Simulation summary

Experiment gives BaMg2Sb2 (P-3m1) a volume of 31.92 Å³/atom (diffraction). With r²SCAN+U, we obtain for BaMg2Sb2 in P-3m1 a cell volume per atom of 33 Å3/atom. Calculations on Ga(IO3)3 in P6_3 with r²SCAN, harmonic yield a lowest optical phonon frequency ω_opt(Γ) in r2SCAN (< 0 if imaginary) of 70 cm⁻¹, a highest optical phonon frequency at the Gamma point calculated with r2SCAN without LO/TO splitting of 833 cm⁻¹, a r2SCAN minimum phonon frequency ω_min over cell-doubling modes (< 0 if imaginary) of 36 cm⁻¹, a max. imag. phonon freq. (r2SCAN, listed as negative, 0 if none) of 0 cm⁻¹, a maximum phonon frequency (r2SCAN) of 843 cm⁻¹ and a first moment of the normalized r2SCAN phonon density of states of 356 cm⁻¹.